karrooite (magnesium dititanate) (Cmcm) / r2SCAN / ΔHf -3.3 eV per atom [expt.: formation enthalpy = -2509 kJ/mol (298 K, NIST-JANAF thermochemical tables)]
orthorhombic Ti4CN (Imma) / r2SCAN+rVV10 / atomic volume 13 A^3/atom
rhombohedral Sn2Te3 (R-3m) / r2SCAN+rVV10 / atomic volume 32 A^3/atom
trigonal Nd3Ga3Al2SnO14 (P321), (20-21) facet / r2SCAN / surface energy per unit area 1.4 J/m2
monoclinic Ho2Ta2C3 (C2/m), (20-1) facet / r2SCAN / surface energy per unit area 2.1 J/m2
Zr5CuBi3 (P63/mcm) / r2SCAN+rVV10 / ΔHf -0.5 eV per atom
monoclinic Cs2N2F (C2/m) / r2SCAN / largest atomic magnetic moment 0.11 μ_B / magnetization 0.00 T
monoclinic Sr2MnWO6 (P21/c) / r2SCAN+U / net magnetization 0.0 μ_B/atom
1T-VSe2 (P-3m1) / r2SCAN+rVV10 / ΔHf -0.8 eV per atom
tetragonal CrTa2O6 (P42/mnm) / r2SCAN / largest atomic magnetic moment 2.47 μ_B / magnetization 0.00 T / energy change from FM to the most stable non-FM ordering -18 meV per magnetic atom
trigonal Co7Ni2 (P-31m), (2-1-12) facet / r2SCAN / surface energy per unit area 2.5 J/m2
BaLa2ZnO5 (I4/mcm) / r2SCAN / net magnetization 0.0 μ_B/atom
monoclinic Ga2S3 (Cc) / r2SCAN+rVV10 / crystal density 3.65 g/cm3 / E_hull (compound itself excluded from the hull) -36 meV/atom / atomisation energy per atom 3.87 eV per atom [expt.: density = 3.75 g/cm³, cohesive energy = 3.92 eV per atom (heats of formation)]
monoclinic Ca2ZnGa7 (C2) / r2SCAN / ΔHf -0.4 eV per atom
BaGa12O19 (P63/mmc) / G0W0 with the Bethe-Salpeter equation (from r2SCAN) / calculated G0W0+BSE optical gap 4.70 eV / lowest direct excitonic transition energy from G₀W₀ and the Bethe–Salpeter equation 4.70 eV / lowest singlet exciton binding energy based on G0W0 quasiparticle energies 0.221 eV
monoclinic HgAu2SiTeSe3 (Cm) / r2SCAN+rVV10 / crystal density 7.96 g/cm3 / E_hull (compound itself excluded from the hull) 152 meV/atom / atomisation energy per atom 3.10 eV per atom
Aurivillius-phase SBT (Cmc21) / HSE06 / calculated smallest direct band-gap energy Eg,dir 3.78 eV / calculated electronic band gap Eg with SOC included 3.77 eV [expt.: band gap = 3.94 eV (photoconductivity)]
TmMoO4 (C2/c) / hybrid HSE06, at 300 K with vibrations / HSE06 volume at 300 K including vibrational effects 11.82 A^3/atom
cubic Ti2Ni (Fd-3m) / r2SCAN / calculated VBM–CBM gap 0.0 eV
rhombohedral GaSiP (R3m) / HSE06 / calculated VBM–CBM gap 1.6 eV
cubic Mg2IrAl (F-43m) / r2SCAN, from the optical spectrum / free-carrier plasma frequency ωp 6.60 eV
rhombohedral SmAgO2 (R-3m) / HSEsol / atomic volume 17 A^3/atom
ψ-Au3In2 / vdW-DF-cx / atomic volume 21 A^3/atom
rhombohedral ScFeCo2 (R-3m) / r2SCAN+DMFT at 600 K with a fixed double counting, paramagnetic, with an assumed rate for phonons / dc resistivity ρ at T = 600 K (DMFT) 115 μΩ-cm / S (DMFT, 600 K) -4 μV K⁻¹